In experiments on AlN (F-43m), the highest zone-centre phonon is 646 cm⁻¹ (film, infrared spectroscopic ellipsometry). AlN (aluminum nitride) (P6$_3$/mmc, #194) (uniaxial strain ε = +1.5% along [11$\bar{2}$0]) was studied in PBE (remark: without LO-TO splitting), where its highest optical phonon frequency at Γ equals 772 1/cm.